At the r2SCAN+D3(BJ)-ATM level, ZrTa3Pt2Ge4 in P1 (44% unlike-species pairs, P1 ordering) (remark: doubtful: it includes the strain energy of another functional's geometry) shows a formation energy from the elements of -0.47 eV per atom.
At the OFR2 level, Ni5Ag2Sb in I4/mmm (remark: doubtful: it includes the strain energy of another functional's geometry) shows a formation energy from the elements of 0.05 eV per atom.
At the r²SCAN level, Hf8NiCo3 in P4/mmm shows a formation energy from the elements of -0.26 eV per atom.
According to PET-OMat-S (machine-learned potential), Co2NiCu in P21/m has a formation energy from the elements of 0.08 eV per atom.
At the r²SCAN level, ZrWV2C4 in C2/m shows a formation energy from the elements of -0.48 eV per atom.
At the HSE06 level, RuPtNi3Al5 in P4mm (remark: doubtful: it includes the strain energy of another functional's geometry) shows a formation energy from the elements of -0.87 eV per atom.
According to SevenNet-0 (machine-learned potential), Pb2ZnSTe2 in I4/mmm has a formation energy from the elements of -0.34 eV per atom.
According to HSE06, Sr4Ag3Sn in Pmm2 (remark: doubtful: it includes the strain energy of another functional's geometry) has a formation energy from the elements of -0.35 eV per atom.
According to r²SCAN, TiNbMo3Al3 in Pmm2 has a formation energy from the elements of -0.25 eV per atom.
According to LDA, SiO2 in P6222 (remark: doubtful: it includes the strain energy of another functional's geometry) has a formation energy from the elements of -3.15 eV per atom. When SiO2 (amorphous, vitreous) is measured, the formation enthalpy is -903.49 kJ/mol (298 K).
According to RPA@PBEsol, TiFeNiGa in F-43m (remark: not the ground state; doubtful: it includes the strain energy of another functional's geometry) has a formation energy from the elements of -0.43 eV per atom.
According to LDA, Ba3MoO6 in C2/m (remark: doubtful: it includes the strain energy of another functional's geometry) has a formation energy from the elements of -2.87 eV per atom.
According to PET-OMAD-S (machine-learned potential), Pd2AlPb3 in Fmm2 has a formation energy from the elements of -0.21 eV per atom.
At the r²SCAN level, K2TaBr6 in Fm-3m shows a formation energy from the elements of -1.56 eV per atom.
At the rev-vdW-DF2 level, LaFeO3 (lanthanum iron oxide) in P4mm shows a formation energy from the elements of -2.57 eV per atom. Experiment gives LaFeO3 (Pnma) a formation enthalpy of -1374 kJ/mol, or -2.848 eV/atom (298 K).
According to PBEsol, RuNiCoGa in F-43m has a formation energy from the elements of -0.05 eV per atom.